Simulation summary

bismuth arsenide (BiAs) (R3m)
functional: SevenNet-0 (machine-learned potential)
mean atomic volume: 29.2 Å³ per atom

Ge2Sb2S5 (Cm), uniaxial [001] strain of +1.6%
functional: GGA-PBEsol
mean atomic volume: 22.6 Å³ per atom

SnSi3 (P3m1)
functional: GFN1-xTB (tight binding)
mean atomic volume: 24.1 Å³ per atom

WC-type tantalum mononitride
functional: MACE-MPA-0 (machine-learned potential)
mean atomic volume: 10.9 Å³ per atom
experimental value: volume 10.78 Å³/atom (diffraction)

NbV3O8 (Cmmm)
functional: SCAN
mean atomic volume: 10.3 Å³ per atom

CsCaClI2 (P4/mmm)
functional: MACE-MPA-0 (machine-learned potential)
mean atomic volume: 43.0 Å³ per atom

TiSi5N8 (I-4), external pressure of 3 GPa
functional: PET-MAD-S 1.6+D3(BJ) (machine-learned potential)
mean atomic volume: 9.8 Å³ per atom

c-titanium(IV) sulfide
functional: GGA-PBEsol
mean atomic volume: 18.5 Å³ per atom
experimental value: TiS2 (C2/m): volume 39.12 Å³/atom (diffraction)

WAsBr (P-6m2)
functional: rev-vdW-DF2
mean atomic volume: 19.8 Å³ per atom

Gd2Rh5C4 (Fmmm)
functional: PBE+U
mean atomic volume: 13.4 Å³ per atom

MgSn2GeO4 (Cm)
functional: rev-vdW-DF2
mean atomic volume: 15.3 Å³ per atom

Pb2Zr2N3F3 (Pmmm), external pressure of 5 GPa
functional: GGA-PBEsol
mean atomic volume: 14.4 Å³ per atom

PtRuGeSi (Pmc21)
functional: MACE-MPA-0 (machine-learned potential)
mean atomic volume: 15.2 Å³ per atom

spinel magnesium orthosilicate
functional: MACE-MPA-0+D3(BJ) (machine-learned potential)
mean atomic volume: 9.5 Å³ per atom
experimental value: volume 9.36 Å³/atom (diffraction)

GaBNP (P3m1)
functional: r²SCAN+D3(BJ)-ATM
mean atomic volume: 11.7 Å³ per atom

CSi7 (Pm)
functional: GGA-PBE
mean atomic volume: 17.6 Å³ per atom

Ti6CN5 (C2/m), +2% isotropic strain within the (100) plane
functional: GFN1-xTB (tight binding)
mean atomic volume: 9.5 Å³ per atom

Ru4Pt2NiAl7 (P4mm), external pressure of 6 GPa
functional: r²SCAN
mean atomic volume: 13.0 Å³ per atom

Na3Ag2F5 (Immm), uniaxial [001] strain of +2%
functional: PET-MAD-S 1.6 (machine-learned potential)
mean atomic volume: 13.5 Å³ per atom

tetragonal CrB (I41/amd), -1.5% uniaxial strain along [100]
functional: CHGNet 0.3.0 (machine-learned potential)
mean atomic volume: 8.3 Å³ per atom
experimental value: unstrained CrB (Cmcm): volume 8.50 Å³/atom (diffraction)

MgCo2O3 (Imm2)
functional: rigid-ion Morse (force field)
remark: not the ground state
mean atomic volume: 12.0 Å³ per atom

titanium (Ti) (Im-3m)
functional: GGA-PBE
mean atomic volume: 17.2 Å³ per atom
experimental value: volume 17.68 Å³/atom (298 K, diffraction)

CsNdNi4As4 (C2/m)
functional: MACE-MPA-0 (machine-learned potential)
mean atomic volume: 19.7 Å³ per atom

HfWO4 (Cmmm), -1% isotropic strain within the (001) plane
functional: PET-OMAD-S (machine-learned potential)
mean atomic volume: 11.7 Å³ per atom